First-principles data

crystal & space group & case & functional & calculated E_g [eV] & expt. \\
\hline
silver aluminium diselenide & No. 115 & biaxially strained by +3% in the (001) plane & WC & 0.5 & unstrained AgAlSe2 (chalcopyrite, I-42d): band gap = 2.55 eV \\
Sc4ZrN5 & I4/m & - & HSE06 & 0.0 & - \\
K3AsP2 & No. 15 & ε_[100] = -0.8%, uniaxial & vdW-DF & 0.6 & - \\
Ta2Se & No. 129 & biaxially strained by -3% in the (001) plane & rVV10 & 0.0 & unstrained Ta2Se (P4/nmm): band gap = 0 eV (a metal, no gap) \\
LiCu2AgZrSe4 & P-42m & +3% shear strain between [001] and [100] & TASK & 2.4 & - \\
Ni2Co3Mn3 & No. 71 & biaxially strained by +2% in the (100) plane & r2SCAN & 0.0 & - \\
Al2ZrN & No. 65 & lattice fixed to that of ZrTi2N & HSE06 & 0.0 & - \\
Mo5NbTi4 & No. 123 & - & vdW-DF-C09 & 0.0 & - \\